Simulation summary

formula & symmetry & case & theory & remark & atomic volume [Å³ per atom] & experiment \\
\hline
tetragonal ordered KIn$_{0.5}$Ga$_{0.5}$Te$_2$ & I-4 & ordered, space group I-4, 33% unlike pairs & r2SCAN & - & 39 & - \\
Li10Zn4O9 & P42/nmc & +1.5% biaxial strain in the (001) plane & HSE06 & - & 10 & - \\
cubic LaFeO$_3$ & Pm-3m & - & PBEsol & doubtful & 11 & LaFeO3 (Pnma): volume 12.11 Å³/atom (diffraction) \\
trigonal CaYLi$_2$In$_2$ & P-3m1 & - & PET-OMat-S (machine-learned potential) & - & 25 & - \\
CuAu-ordered In$_{0.5}$Ga$_{0.5}$Sb & - & - & LDA & - & 31 & - \\
tetragonal Li$_2$MgSnTe$_4$ & I-4 & - & PBEsol & - & 32 & - \\
rhombohedral Sn$_6$H$_{12}$N$_3$OP & R3m & - & rVV10 & - & 16 & - \\
orthorhombic BaAu$_2$ & Cmmm & - & BLYP & - & 31 & BaAu2 (P6/mmm): volume 27.44 Å³/atom (diffraction) \\
SbNiH6 & R-3 & at 3 GPa & LDA & - & 8 & - \\
tetragonal Hf$_4$N$_2$O$_5$ & I4cm & - & r2SCAN & - & 12 & - \\
tetragonal YGaSnSi & P4/mmm & - & PBEsol & - & 20 & - \\
triclinic InB$_4$AsPSb$_3$ & P1 & - & PBEsol & - & 18 & - \\
cubic Ni$_2$In & Fd-3m & - & mBEEF & - & 13 & Ni2In (P63/mmc): volume 13.56 Å³/atom (diffraction) \\
cubic Hf$_4$NiPd$_7$Sn$_4$ & P-43m & - & r²SCAN+rVV10 & - & 17 & - \\
hexagonal Y$_2$TiAu$_6$ & P6/mmm & - & MACE-MPA-0 (machine-learned potential) & - & 21 & - \\
tetragonal Ir$_8$Li$_3$HgGe$_4$ & I4/mmm & - & r²SCAN+SOC & - & 14 & - \\
monoclinic C$_3$H$_5$N$_3$O$_4$ & Cc & 1.5 GPa & PET-MAD-S 1.6+D3(BJ) (machine-learned potential) & - & 8 & C3H5N3O4 (Cc) at ambient pressure: volume 9.47 Å³/atom (173 K, diffraction) \\
trigonal ordered CdS$_{0.625}$Se$_{0.25}$Te$_{0.125}$ & P3m1 & - & PET-OMat-S (machine-learned potential) & - & 28 & - \\
tetragonal Ta$_5$W$_3$ & P4/mmm & -0.8% strain applied along the [001] axis & PET-OMAD-S (machine-learned potential) & - & 17 & - \\
tetragonal Mg$_4$Sc$_2$N & I4/mmm & - & r2SCAN & - & 21 & - \\
TaPt2Pd & Pmmn & +0.8% biaxial strain in the (001) plane & SevenNet-l3i5 (machine-learned potential) & - & 16 & - \\
cubic Rh$_7$Ag & Fm-3m & -1.2% isotropic strain within the (001) plane & HSE06 & - & 14 & - \\
AuCuBi2O2S2 & P-4m2 & - & LDA & - & 16 & - \\
monoclinic BaPd$_2$P$_2$ & C2/m & 3 GPa & SOGGA & - & 18 & - \\